First-principles data

HSE06 predicts that rhombohedral Mg3Nb2O8 (space group #166) has a calculated E_g^dir of 6.16 eV and a calculated E_g (with SOC) of 6.07 eV.
PBE0 gives triclinic La4RuSi5O18 (space group #1) a calculated E_g^dir of 3.53 eV, a calculated density of 4.52 g cm⁻³ and an E_compound − E_competing phases of 117 meV/atom.
In the lab, BaZrN2 (P4/nmm) shows a smallest direct gap of 1.99 eV (298 K, diffuse reflectance) and a band gap of 1.97 eV (polycrystal, optical absorption edge). r2SCANh gives tetragonal BaZrN2 (space group #129) a calculated E_g^dir of 2.10 eV, a calculated E_g (with SOC) of 2.05 eV, a calculated density of 5.86 g cm⁻³ and an E_compound − E_competing phases of -139 meV/atom.
As measured, Bi2Zr2O7 (defect fluorite, Fm-3m) has a band gap of 2.27 eV (powder, UV-Vis-NIR diffuse reflectance). HSE06 predicts that pyrochlore Bi2Zr2O7 has a calculated E_g^dir of 4.03 eV and a calculated E_g (with SOC) of 3.45 eV.
HSE06 predicts that rhombohedral Ca3SiO5 (space group R3m) has a calculated E_g^dir of 4.83 eV.
HSE06 predicts that trigonal SrZrTeO6 (space group #149) has a calculated E_g^dir of 4.62 eV and a calculated E_g (with SOC) of 4.55 eV.
HSE06 predicts that monoclinic Tl2Te5 (space group #12) has a calculated E_g^dir of 0.43 eV and a calculated E_g (with SOC) of 0.00 eV.
HSE06 gives BaTe2S (space group P-421m) a calculated E_g^dir of 1.16 eV and a calculated E_g (with SOC) of 0.90 eV.
HSE06 gives rhombohedral LiGe3AsTe5 (space group #160) a calculated E_g^dir of 0.90 eV and a calculated E_g (with SOC) of 0.50 eV.
HSE06 predicts that trigonal PbCu2SiS4 (space group #154) has a calculated E_g^dir of 2.56 eV.
In experiments on BaGa2As2 (phase not stated), the density is 5.53 g/cm³ (200 K, calculated from X-ray cell). HSE06 predicts that monoclinic BaGa2As2 (space group #14) has a calculated E_g^dir of 1.83 eV, a calculated density of 5.44 g cm⁻³ and an E_compound − E_competing phases of -24 meV/atom.
HSE06 gives monoclinic HfSe2S (space group #11) a calculated E_g^dir of 1.47 eV and a calculated E_g (with SOC) of 1.20 eV.
Experimentally, Tl2Te3 (C2/c) has a band gap of 0.7 eV. HSE06 gives monoclinic Tl2Te3 (space group #9) a calculated E_g^dir of 1.17 eV and a calculated E_g (with SOC) of 0.52 eV.
HSE06 predicts that tetragonal BiScO4 (space group #109) has a calculated E_g^dir of 1.35 eV and a calculated E_g (with SOC) of 1.38 eV.
HSE06 predicts that CsCuO (space group Cmcm) has a calculated E_g^dir of 2.27 eV and a calculated E_g (with SOC) of 2.24 eV.
HSE06 predicts that orthorhombic LuInO3 (space group #73) has a calculated E_g^dir of 3.64 eV.
HSE06 gives orthorhombic Hg2CdSe2S (space group #36) a calculated E_g^dir of 0.62 eV.
HSE06 predicts that tetragonal K2ZnSnTe4 (space group #121) has a calculated E_g^dir of 1.60 eV and a calculated E_g (with SOC) of 1.12 eV.
HSE06 gives orthorhombic BaZn2As2 a calculated E_g^dir of 0.73 eV.
When ZrSe2 (P-3m1) is measured, the smallest direct gap is 1.61 eV. HSE06 gives CdI2-type ZrSe2 a calculated E_g^dir of 1.80 eV.
In experiments on Bi7O5F11 (C2), the band gap is 4.05 eV (UV-vis diffuse reflectance). r²SCAN gives Bi7O5F11 (space group C2) a calculated E_g^dir of 4.53 eV.
HSE06 gives orthorhombic Y2W3O12 (space group #60) a calculated E_g^dir of 6.23 eV and a calculated E_g (with SOC) of 6.16 eV.
HSE06 gives cubic Pb2Pa2O7 (space group #227) a calculated E_g^dir of 2.75 eV.
HSE06 predicts that orthorhombic PbTbCuSe3 (space group #62) (remark: 4f levels left out) has a calculated E_g^dir of 2.14 eV and a calculated E_g (with SOC) of 1.77 eV.
HSE06 gives orthorhombic GeF2 (space group #19) a calculated E_g^dir of 5.58 eV and a calculated E_g (with SOC) of 5.18 eV.
r2SCANh gives cubic MgMo2O4 (space group #227) a calculated E_g^dir of 2.49 eV, a calculated E_g (with SOC) of 2.48 eV, a calculated density of 5.70 g cm⁻³ and an E_compound − E_competing phases of 119 meV/atom.
HSE06 predicts that orthorhombic Sc3TaO7 (space group #63) has a calculated E_g^dir of 5.14 eV, a calculated E_g (with SOC) of 5.06 eV, a calculated density of 5.66 g cm⁻³ and an E_compound − E_competing phases of 161 meV/atom.
In experiments on Zn2GeO4 (R-3), the band gap is 4.68 eV and the band gap is 4.4 eV (powder, diffuse reflectance). HSE06 predicts that Zn2GeO4 (space group Pnma) has a calculated E_g^dir of 4.05 eV and a calculated E_g (with SOC) of 4.05 eV.
HSE06 predicts that orthorhombic SrTiSi2O7 (space group #63) has a calculated E_g^dir of 5.84 eV.
As measured, Sr3Al2O6 (Pa-3) has a band gap of 6.3 eV. HSE06 gives rhombohedral Sr3Al2O6 (space group #166) a calculated E_g^dir of 4.94 eV and a calculated E_g (with SOC) of 4.92 eV.
HSE06 gives monoclinic KCdB3O6 (space group #15) a calculated E_g^dir of 5.64 eV and a calculated E_g (with SOC) of 5.57 eV.
Measurements on AgAlSe2 (I-42d) find a band gap of 2.55 eV (chalcopyrite) and a density of 5.07 g/cm³ (chalcopyrite, X-ray). r2SCANh predicts that chalcopyrite AgAlSe2 has a calculated E_g^dir of 2.41 eV, a calculated density of 4.95 g cm⁻³ and an E_compound − E_competing phases of -66 meV/atom.